## ScHf3C2S2 (P3m1)
MACE-MPA-0 (machine-learned potential) results
shear modulus (VRH average): 109.8 GPa
Young's modulus E in the Hill approximation: 268.9 GPa
elastic stiffness constant C11: 334.2 GPa
elastic stiffness constant C12: 100.5 GPa
elastic stiffness constant C13: 80.75 GPa
elastic stiffness constant C33: 278.4 GPa

## CaRhCoP2 (I-4m2), +1.5% biaxial strain in the (100) plane, other dimensions held
PBEsol+DMFT results
largest persistent d-electron local moment in the paramagnet: 0.428 μ_B
maximum short-time (τ = 0) d-shell moment: 1.422 μ_B
quasiparticle mass enhancement: 1.550

## Sr2Pd3Sb4 (P-4m2)
WC results
electronic density of states near the Fermi level (within about 0.2 eV): 0.413 states/eV per atom

## A15 V3Ga (Pm-3n), spins alternating (111) planes
r2SCAN meta-GGA results
remark: doubtful: it includes the strain energy of another functional's geometry
energy difference E − E_FM (reference initialized as FM): 12.60 meV per V atom

## Ni3Pt4Cu (P4/mmm), +2% uniaxial deformation along [001]
DFT (PBEsol) results
volume: 13.0 Å^3/atom

## Y3PbC (Pm-3m), (110)-plane biaxial strain: -0.8%
TM results
volume: 23.0 Å^3/atom

## Hf2RuGe2 (P4/mbm)
DFT-LDA results
formation energy per atom: -0.73 eV/atom

## Ta5Sn (Cmmm)
PET-MAD-S 1.6 (machine-learned potential) results
bulk modulus K: 161 GPa

## C4H8N2S2 (C2/c), external pressure of 6 GPa
PET-MAD-S 1.6+D3(BJ) (machine-learned potential) results
volume: 7.5 Å^3/atom
measured: C4H8N2S2 (C2/c) at ambient pressure: volume 9.57 Å³/atom (273 K, diffraction)

## Pt2Al (P63/mmc)
r2SCAN+SOC results
electronic density of states near the Fermi level (within about 0.2 eV): 0.310 states/eV per atom

## Pt4Cu3Ag2 (Imm2)
PET-OMat-S (machine-learned potential) results
remark: without LO-TO splitting
highest phonon wavenumber at q = 0 (without LO–TO splitting): 193 1/cm

## K4HF3 (Pm-3m)
evGW0@PBEsol results
calculated direct band gap: 8.783 eV

## Zr3SiP (Cmcm)
HISS results
electronic density of states near the Fermi level (within about 0.2 eV): 0.464 states/eV per atom

## Ag3Al5 (Cm), (001)-plane biaxial strain: +1%
r2SCAN meta-GGA results
cell length a: 18.08 Å
b: 2.952 Å
c lattice constant: 4.970 Å
volumetric mass density: 5.764 g cm⁻³
average distance from each atom to its closest neighbor: 2.756 Å
shortest Ag–neighbor distance in the first coordination shell: 2.724 Å

## WNbPt2 (Cmmm)
optB86b-vdW+SOC results
calculated E_gap: 0.00 eV

## NbW3S3Se5 (P3m1)
r2SCAN+D3(BJ) results
electronic density of states near the Fermi level (within about 0.4 eV): 0.243 states/eV per atom